## GeMoSi3Ti3 in Pmm2, No. 25, +1.6% (100) biaxial strain
r2SCAN results
calculated E_g: 0.00 eV

## ordered In0.5Ga1.5O3 in Cm, No. 8
rSCAN results
calculated E_g: 2.26 eV
experiment: In0.5Ga1.5O3 (alloy): band gap 4.55 eV (film)

## ordered Ta1.5Nb0.5O5 in Pm, No. 6
PBE+U results
calculated E_g: 1.89 eV

## ferroelectric LiTaO3 in R3c
HSE06@PBE results
calculated E_g: 5.58 eV
experiment: band gap 4.7 eV

## S4VZr in Pc, No. 7, spin polarisation off
B3LYP results
calculated E_g: 0.00 eV

## ilmenite-type CaO3Sn
HSE06@PBE results
calculated E_g: 4.72 eV
experiment: band gap 4.4 eV (powder, optical absorption)

## CSe4Sn in C2, No. 5, at 7.5 GPa
HSE06 results
calculated E_g: 0.00 eV

## W2TaN3 in P-6m2
PBEsol results
calculated E_g: 0.00 eV

## HfO6Pb2Zr in P4/mmm, No. 123, keeping the Pb2ZrTiO6 lattice
PBE results
calculated E_g: 2.44 eV

## Al2HfO6Sr in R32, No. 155
PBE0@PBE results
calculated E_g: 6.18 eV

## ordered CdSe0.5Te0.5 in P-4m2, No. 115
B3LYP results
calculated E_g: 1.57 eV

## Na4Br3Cl in Pm-3m, at 0.5 GPa
GLLB-SC results
calculated E_g: 8.26 eV

## B2 NiTi in Pm-3m, No. 221, at 9 GPa
PBEsol results
calculated E_g: 0.00 eV
experiment: NiTi (austenite, Pm-3m) at ambient pressure: band gap 0 eV (metallic, no gap)

## R8 Ge, -2.25% (11-20) biaxial strain
GFN1-xTB (tight binding) results
calculated E_g: 0.00 eV

## GeNbSi3W in Amm2, No. 38
PBEsol results
calculated E_g: 0.00 eV

## ordered NiSi0.75Ge0.25 in Pm, No. 6, -1.5% (010) biaxial strain
PBE results
calculated E_g: 0.00 eV